DFT results

| compound | symmetry | case | method | remark | result | experimental value |
|---|---|---|---|---|---|---|
| Mo2Ru3 | P-3m1 | at 2.5 GPa | r2SCAN meta-GGA | - | density of states within about 0.2 eV of the Fermi level 0.937 states/eV per atom | - |
| HfZr2Ti2N5 | Immm | -1% biaxial strain in the (001) plane | DFT (PBEsol) | - | density of states within about 0.2 eV of the Fermi level 0.368 states/eV per atom; energy relative to the unstrained cell 3.866 meV/atom; mean in-plane stress, positive in tension -5.835 GPa | - |
| InBAsSb | Pmm2, no. 25 | - | PW91 | - | density of states within about 0.2 eV of the Fermi level 0.483 states/eV per atom; mean Fermi velocity 6.547 10⁵ m/s | - |
| PtNi$_3$GeSi$_3$ | Pm, no. 6 | +1.5% biaxial strain in the (010) plane | DFT (PBEsol) | - | density of states within about 0.2 eV of the Fermi level 0.331 states/eV per atom; energy relative to the unstrained cell 2.864 meV/atom; mean in-plane stress, positive in tension 2.498 GPa | - |
| TiZr2VN4 | P4mm | - | DFT-LDA | - | density of states within about 0.2 eV of the Fermi level 0.560 states/eV per atom; spin polarisation near the Fermi level 18.28 %; largest spin moment on one atom 0.634 μB | - |
| GaS | P6$_3$/mmc, no. 194 | - | LDA (VWN) | - | density of states within about 0.2 eV of the Fermi level 0.283 states/eV per atom; mean Fermi velocity 8.322 10⁵ m/s | - |
| BiFeO$_3$ | R3m, no. 160 | at 8 GPa | DFT (PBEsol) | - | density of states within about 0.2 eV of the Fermi level 0.576 states/eV per atom; spin polarisation near the Fermi level -68.52 %; largest spin moment on one atom 2.251 μB | BiFeO3 (R3c): ordered moment 3.9 μB (for Fe, give or take 0.2, including the spin that spreads onto neighbouring oxygen, at 5 K, by inelastic neutron scattering, on a single crystal) |
| KLiBr$_3$ | R$\bar{3}$c, no. 167 | - | vdW-DF-cx | - | density of states within about 0.2 eV of the Fermi level 1.107 states/eV per atom | - |
| Sr$_2$FeSeO$_6$ | Fm$\bar{3}$m, no. 225 | on the lattice of Sr2FeSO6 | DFT (PBEsol) | doubtful | density of states within about 0.2 eV of the Fermi level 0.209 states/eV per atom; spin polarisation near the Fermi level -36.48 % | - |
| VWO$_5$ | I4mm, no. 107 | at 9 GPa | rev-vdW-DF2+U | - | density of states within about 0.2 eV of the Fermi level 0.308 states/eV per atom | - |
| Zr$_3$N$_2$ | R3m, no. 160 | - | DFT (PBEsol) | - | density of states within about 0.2 eV of the Fermi level 0.724 states/eV per atom | - |
| TaVF | Cm | +2% biaxial strain in the (001) plane | RPBE | - | density of states within about 0.2 eV of the Fermi level 0.604 states/eV per atom; mean Fermi velocity 3.410 10⁵ m/s | - |
| Ti$_3$CoPd$_2$Ge$_3$ | Amm2, no. 38 | +2% uniaxial strain along [001] | r2SCAN meta-GGA | - | density of states within about 0.2 eV of the Fermi level 0.689 states/eV per atom; energy relative to the unstrained cell 2.573 meV/atom; uniaxial stress, positive in tension 2.884 GPa | - |
| GaSi$_2$ | P$\bar{3}$m1, no. 164 | - | r2SCAN meta-GGA | doubtful | density of states within about 0.2 eV of the Fermi level 0.355 states/eV per atom | - |
| ordered PbGe$_{0.5}$Si$_{2.5}$ | Cmm2, no. 35 | - | r2SCAN meta-GGA | - | density of states within about 0.2 eV of the Fermi level 0.035 states/eV per atom | - |
| WRh | Pm$\bar{3}$m, no. 221 | on the lattice of WMo | DFT (PBE) | - | density of states within about 0.2 eV of the Fermi level 1.815 states/eV per atom; mean Fermi velocity 3.747 10⁵ m/s; elastic constant C11 5.24 GPa; elastic constant C12 343.5 GPa; elastic constant C44 58.88 GPa | - |